Simulation summary

WC predicts that hafnium oxide in Pca2_1 (+2.4% biaxial strain in the (010) plane) has a mean atomic volume of 11 Å^3/atom. In the lab, unstrained HfO2 (P21/c) shows a volume of 11.53 Å³/atom (diffraction). PET-MAD-S 1.6 (machine-learned potential) predicts that GST in Cm (-3% uniaxial strain along [001]) has an E_strain of 5.664 meV/atom and a σ (uniaxial, tension positive) of -1.920 GPa. DFT (PBEsol) gives Pb2GeSTe2 in P3m1 (remark: doubtful) a hole effective mass m_h* harmonically averaged over directions of 0.109 mₑ. DFT (PBEsol) gives Ba3HfTi2O9 in P4mm a density ρ of 6.922 g/cc, a mean NN distance of 2.160 Å, a lattice parameter along the a axis of 4.062 Å, a unit-cell parameter c of 12.07 Å and a mean Hf-site bond distance (CN = 6) of 2.061 Å. DFT-LDA predicts that hexagonal-diamond germanium (-1.2% biaxial strain in the (0001) plane) has an E_strain of 3.705 meV/atom and a mean in-plane stress (negative in compression) of -2.330 GPa. PET-OMat-S (machine-learned potential) gives ZrVN2 in R-3m a G_VRH of 124.3 GPa, a Young's modulus (Voigt–Reuss–Hill average) of 315.0 GPa, a C11 of 359.2 GPa, a C12 of 141.2 GPa, a C13 of 159.3 GPa and a C33 of 393.7 GPa. DFT (PBEsol) predicts that HfZrC2 in R-3m (-0.5% biaxial strain in the (0001) plane) has a lattice parameter along the a axis of 3.263 Å, a unit-cell parameter c of 32.23 Å, a density ρ of 9.846 g/cc, a mean NN distance of 2.310 Å, a d_min(Zr–first shell) of 2.323 Å and a distance from Zr to its farthest first-shell neighbor of 2.326 Å. DFT (PBE) predicts that KAuBr2 in P-3m1 (remark: without LO-TO splitting) has a highest-frequency Γ mode without LO–TO splitting of 132 1/cm. DFT (PBE) gives CaFeCoAs2 in I-4m2 a lattice parameter along the a axis of 3.885 Å, a unit-cell parameter c of 11.17 Å, a density ρ of 6.002 g/cc and a mean NN distance of 2.481 Å. DFT (PBEsol) gives SiZrO4 in R-3m a density ρ of 5.417 g/cc, a mean NN distance of 1.952 Å, a lattice parameter along the a axis of 3.537 Å, a unit-cell parameter c of 15.56 Å and a mean Si-site bond distance (CN = 8) of 2.020 Å. Measurements on SiZrO4 (zircon, I41/amd) find a density of 4500 kg/m³. DFT (PBE) predicts that PbCdTe2 in R3m has a minimum optical phonon frequency ω_min at the Γ point (imaginary modes negative) of 15.34 1/cm. r2SCAN meta-GGA gives ZrNiGe2Si2 in C2 an E_f of 0.0 eV atom⁻¹. DFT (PBE) predicts that a free-standing 2D crystal of Mg3CuCl8 (-0.8% biaxial strain in its plane) has a WF of 6.8 eV. DFT (PBE) gives Fe2Co2PtNi3 in P4mm (-2% uniaxial strain along [001]) a density of states within about 0.2 eV of the Fermi energy of 0.704 states/eV per atom, a spin polarization ratio near the Fermi energy of -51.82 %, a max. atomic spin moment m_s of 2.911 Bohr magnetons, an E_strain of 2.315 meV/atom and a σ (uniaxial, tension positive) of -2.986 GPa. PET-OMat-S (machine-learned potential) gives Fe9MnPtPd in Pm (remark: without LO-TO splitting) a highest-frequency Γ mode without LO–TO splitting of 284 1/cm. PBE+D3(BJ) predicts that SrSnSe3 in P6_3/mmc has an E_f of -0.8 eV atom⁻¹.